Formula	Symmetry	Case	Functional	Remark	Result	observed
cubic Rb2CaCdF6	Fm-3m	-	r2SCAN+D3(BJ)	-	cell volume per atom 17.2 Å3/atom	-
cubic ScSe	F-43m	-	rSCAN	-	heat of formation -1.50 eV atom⁻¹	-
trigonal Rh3Cd2Sb	P-3m1	-	HSE12s+SOC	-	cell volume per atom 16.1 Å3/atom	-
tetragonal ordered Ga0.6In0.4Bi	I-4m2	-	LDA	without LO-TO splitting	ω_max(Γ) 190 cm⁻¹	-
rhombohedral graphite (C)	R-3m	-	r2SCAN+rVV10	without LO-TO splitting	ω_max(Γ) 1594 cm⁻¹	C (diamond, Fd-3m): highest zone-centre phonon 1332 cm⁻¹ (single crystal, T2g, Raman)
GaBr	C2/m	-	HSE06+D3(BJ)	-	cell volume per atom 30.9 Å3/atom	-
C2HgN2	I-42d	at 1.5 GPa	PET-OMAD-S+D3(BJ) (machine-learned potential)	-	cell volume per atom 17.6 Å3/atom	C2HgN2 (I-42d) at ambient pressure: volume 20.64 Å³/atom (diffraction)
trigonal HfSn2O6	P-31m	+1.2% uniaxial deformation along [0001]	LDA	-	strain energy per atom 0.735 meV atom⁻¹; uniaxial stress (tension positive) 1.630 GPa	-
hexagonal La2PdCuGe2	P-6m2	-	HSE06	-	lowest Γ-point phonon frequency excluding acoustic modes (imaginary reported as negative) 37.98 cm⁻¹	-
orthorhombic MnTiNbAu	Cmm2	-	r²SCAN	-	lattice parameter along the a axis 4.618 angstrom; lattice parameter b 4.619 angstrom; c lattice constant 6.194 angstrom; crystal density 9.869 g/cc; avg. NN distance rNN 2.745 angstrom; mean Mn–neighbor distance (14 nearest neighbors) 2.956 angstrom	-
monoclinic Sn6SiGe5	Cm	-	GGA-PBEsol	doubtful: it relaxed to a cell whose proportions differ from the given one's by over 8%	polycrystalline P-wave velocity 4.192 km/s; transverse wave speed cT in a polycrystalline solid 2.396 km/s; θD from elastic constants 260.4 K	-
rhombohedral La2CoGe	R3m	-	BEEF-vdW	-	heat of formation -0.42 eV atom⁻¹	-